DFT results

We ran r2SCAN on B1 ZnTe and found that its volume is 23.5 Å³ per atom. Measurements on ZnTe (F-43m) find a volume of 28.22 Å³/atom (diffraction).
When trigonal FeNi2O3 (P-3m1, #164) ((10-10)-plane biaxial strain: -0.8%) is calculated with SevenNet-l3i5 (machine-learned potential) (remark: not the ground state), the volume is 9.7 Å³ per atom.
When tetragonal TaZr2N3 (I4/mmm, #139) is calculated with r2SCAN, the volume is 11.6 Å³ per atom.
We ran PET-MAD-S 1.6+D3(BJ) (machine-learned potential) on rhombohedral ordered LiIn0.75Ga0.25Se2 (R3m, #160) and found that its volume is 24.8 Å³ per atom.